With HSE06, we obtain for the strontium magnesium tin oxide SrMgSn2O6 (R3) a computed minimum direct band gap of 4.41 eV and a density of 5.83 g/cc. With r²SCAN, we obtain for Y4PdTe4 (P-43m) a solar absorptivity of a planar surface of 48 %, a plasmonic FOM (−Re ε/Im ε) at 633 nm of 0.33, a spectral reflectance at 633 nm of 35 %, a luminous transmittance in daylight (10 nm film) of 75 %, a polarization-dependent reflectance difference (633 nm) of 0 points and a second-highest principal plasma energy divided by the highest of 1. Calculations on Ra2IBrF2 (P4mm) (temperature: 300) with r²SCAN yield a maximum directional lattice thermal conductivity at 300 K from the Boltzmann transport equation with r2SCAN of 1.31 W/(m K), a 300 K lattice thermal conductivity (LTC) in the lowest-κ direction from r2SCAN Boltzmann transport calculations of 0.63 W/(m K), a κL,max/κL,min at 300 K (r2SCAN, BTE) of 2.07, an average LTC at 300 K excluding isotope scattering, from r2SCAN Boltzmann transport calculations of 1.09 W/(m K), a mean relative spectral width of the phonon modes at 300 K from Boltzmann transport theory at the r²SCAN level of 3.3 % and a Wigner coherence term as a fraction of the total lattice thermal conductivity at 300 K (r2SCAN, Boltzmann transport) of 8 %. Calculations on CaZn2P2 (P-3m1) with HSE06+D3 yield a high-frequency dielectric constant of 9.03, a lowest optical phonon frequency at Γ of 102 cm-1 and a highest zone-centre vibrational frequency including the LO shift of 366 cm-1. Calculations on thallous bromide (P6_3/mmc) with r2SCAN+rVV10 yield a density of 6.56 g/cc, a signed distance to the hull of all other phases (positive above) of 36 meV/atom and a cohesion energy of 2.82 eV atom⁻¹. In experiments on TlBr (CsCl type, Pm-3m), the cohesive energy is 2.389 eV per atom. In experiments on TlBr (Pm-3m), the density is 7.462 g/cm³. Calculations on Lu2RuZn intermetallic (P4/mmm) with isotropic Eliashberg theory in r2SCAN yield a r2SCAN superconducting transition temperature from isotropic Eliashberg theory of 0.2 K. With rev-vdW-DF2, we obtain for HfGeTe4 (Cmc2_1) a density of 7.16 g/cc and a signed distance to the hull of all other phases (positive above) of -4 meV/atom. When it is measured, the density is 7.35 g/cm³ (orthorhombic, 113 K, X-ray density). With r²SCAN, we obtain for LaGeSi (I4_1md) an average volume per atom of 23.0 Å³/atom. With r²SCAN, we obtain for Zn2AsN3 (Cmc2_1) a conduction-band effective mass of 0.21 m_e. Calculations on In2SiS4 (I222) with HSE06 yield a computed minimum direct band gap of 2.79 eV. Calculations on Li2NiAt6 (P-31m) with r²SCAN yield a density of 6.74 g/cc and a signed distance to the hull of all other phases (positive above) of 112 meV/atom. With r²SCAN, we obtain for the vanadium hydride V3H2 (C2/m) a net spin moment of 0.00 μB/atom. Calculations on In6LuP7S28 (I-4) with r2SCAN+rVV10 yield a net spin moment of 0.00 μB/atom. With r²SCAN, we obtain for CdH (F-43m) a formation energy from the elements of 0.52 eV atom⁻¹. With r²SCAN, we obtain for GaZn2AsTe2 (Imm2) a r2SCAN high-frequency relative permittivity of 9.56. With an independent-particle absorption spectrum (r2SCAN, shifted to G0W0's gap), we obtain for NaTaB2O6 (R-3) (gap: G0W0, wavelength: 589, thickness: 500) a computed blueshift of the optical absorption onset from the electronic band gap of 0.34 eV, an index of refraction at 589 nm of 1.77 and a 589 nm birefringence of 0.108. Calculations on ZnScAlO4 (R3m) with r²SCAN yield a computed minimum direct band gap of 3.80 eV. With r²SCAN, we obtain for Li3Tl2 intermetallic (I4/mmm) a net spin moment of 0.00 μB/atom. Calculations on monoclinic Cu2GeS3 (Cc) with HSE06 yield a computed bandgap energy of 1.35 eV. When it is measured, the band gap is 1.59 eV (exciton photoluminescence). Calculations on SrYIr4 intermetallic (F-43m) with anisotropic Eliashberg theory in PBEsol yield a Tc obtained by solving the anisotropic Eliashberg equations of 11.7 K. Calculations on GaTeCl (Pnnm) with r2SCAN+rVV10, averaged at 300 K yield an average hole effective mass of 0.47 m_e. With anisotropic Eliashberg theory in r2SCAN, we obtain for the sodium calcium palladium hydride NaCaPdH6 (F-43m) a superconducting transition temperature from anisotropic Eliashberg theory with the r2SCAN functional of 6.3 K. With r²SCAN, we obtain for Tl2Li2SiS4 (C222) an effective hole mass mh* along the direction of largest mass of 5.27 m_e, an energy separation to the next band at the valence band maximum of 0.45 eV, a smallest vertical gap to the next band up among states near the conduction band edge of 0.20 eV and a smallest energy separation to the next band among states near the valence band maximum of 0.05 eV. With r²SCAN, we obtain for the lithium magnesium hafnium nitride Li2Mg5Hf10N16 (R-3m) (wavelength: 633, thickness: 10) a lowest of the three principal plasma energies of 0.21 eV, a second-highest principal plasma energy divided by the highest of 1, a photon-energy span of the optically clear window above the lowest-lying plasmon mode of 0.00 eV, a spectral reflectance at 633 nm of 44 %, a plasmonic FOM (−Re ε/Im ε) at 633 nm of 0.97 and a L* of 62.